Computed values

monoclinic YAlSe$_{3}$ (Pm)
functional: HSE
calculated direct gap E$_{g}$^dir: 2.56 eV
calculated fundamental gap including spin–orbit effects: 2.42 eV

orthorhombic magnesium silicon nitride (Pna2$_{1}$)
functional: HSE
calculated direct gap E$_{g}$^dir: 6.00 eV
density: 3.16 g/cm^3
experiment: density = 3140 kg/m³ (ceramic, 300 K); MgSiN2 (Pna21): smallest direct gap = 6.35 eV (film, optical transmittance)

rhombohedral K$_{3}$AuS$_{2}$ (R$\bar{3}$c)
functional: HSE
calculated direct gap E$_{g}$^dir: 3.52 eV
density: 3.26 g/cm^3
energy relative to competing phases: -60 meV/atom

orthorhombic C$_{8}$N$_{2}$F$_{4}$ (P2$_{1}$2$_{1}$2$_{1}$)
functional: HSE
calculated direct gap E$_{g}$^dir: 4.21 eV

monoclinic Sc$_{2}$Ti$_{2}$O$_{7}$ (C2/m)
functional: HSE
calculated direct gap E$_{g}$^dir: 5.67 eV
density: 3.45 g/cm^3
energy relative to competing phases: 0 meV/atom

orthorhombic dichlorodifluoromethane (Fdd2)
functional: HSE
calculated direct gap E$_{g}$^dir: 7.23 eV

Ca2GeO4 (Imma)
functional: HSE
calculated direct gap E$_{g}$^dir: 4.91 eV

alpha-Ga2O3 (R-3c)
functional: HSE
calculated direct gap E$_{g}$^dir: 4.87 eV
calculated fundamental gap including spin–orbit effects: 4.62 eV
experiment: smallest direct gap = 5.3 eV (α (corundum)), band gap = 5.1 eV (α, corundum)

orthorhombic Tb$_{2}$TiO$_{5}$
functional: r2SCANh
remark: 4f levels left out
calculated direct gap E$_{g}$^dir: 4.98 eV
calculated fundamental gap including spin–orbit effects: 4.87 eV

orthorhombic potassium monophosphide (P2$_{1}$2$_{1}$2$_{1}$)
functional: HSE
calculated direct gap E$_{g}$^dir: 1.82 eV

tetragonal strontium carbide (I4/mmm)
functional: HSE
calculated direct gap E$_{g}$^dir: 3.82 eV
density: 3.24 g/cm^3
energy relative to competing phases: 20 meV/atom
experiment: density = 3.2 g/cm³ (tetragonal)